Simulation summary

When BaSr2Fe2O6 in I4/mmm, no. 139 is calculated with DFT-HSE06 (remark: not the ground state), the largest single-site spin moment (m_max) is 3.977 Bohr magnetons.

When Mn2AgAuCu2Al2 in P-4m2, no. 115 is calculated with AM05, the largest single-site spin moment (m_max) is 3.643 Bohr magnetons.

When the Ru_Ge defect in argutite (GeO2) (1 in every 16 substituted) is calculated with DFT-r2SCAN (remark: doubtful), the largest single-site spin moment (m_max) is 1.246 Bohr magnetons.

We ran r²SCAN+D3(BJ) on Sr2ScRuO6 in C2/m, no. 12 (remark: not the ground state) and found that its largest single-site spin moment (m_max) is 1.765 Bohr magnetons. Experimentally, Sr2ScRuO6 (P21/c) has an ordered moment of 1.97 μB (for Ru, 3 K, neutron powder diffraction).

We ran DFT-PBEsol on a (100)-oriented NaNpCO5 surface in Pmn21, no. 31 (9.7 Å thick film) and found that its largest single-site spin moment (m_max) is 1.665 Bohr magnetons.

When Sr2CuFeO3S in P4/nmm, no. 129 is calculated with HISS, the largest single-site spin moment (m_max) is 4.093 Bohr magnetons. Experiment gives Sr2CuFeO3S (P4/nmm) an ordered moment of 3.42 μB (for Fe, 1.5 K, neutron powder diffraction).

When LaYMo2O8 in I-4m2, no. 119 is calculated with MS0, the largest single-site spin moment (m_max) is 0.736 Bohr magnetons.

We ran SCAN+rVV10 on a (100)-oriented CrAsTe surface in Pca21, no. 29 (6.3 Å thick film) and found that its largest single-site spin moment (m_max) is 3.386 Bohr magnetons.

We ran BLYP+U on CrVP2O8F2 in P-1, no. 2 and found that its largest single-site spin moment (m_max) is 2.819 Bohr magnetons.

When a (11-20)-oriented FrCrSe2 surface in R3m, no. 160 (7.7 Å thick film) is calculated with revTPSS, the largest single-site spin moment (m_max) is 3.223 Bohr magnetons.

When Ba2LaRuO6 in P-1 is calculated with DFT-r2SCAN (remark: not the ground state), the largest single-site spin moment (m_max) is 1.820 Bohr magnetons. Experimentally, it has an ordered moment of 1.96 μB (powder, for Ru, neutron diffraction).

When MoGe2O6 in C2/c, no. 15 is calculated with HSEsol, the largest single-site spin moment (m_max) is 1.209 Bohr magnetons.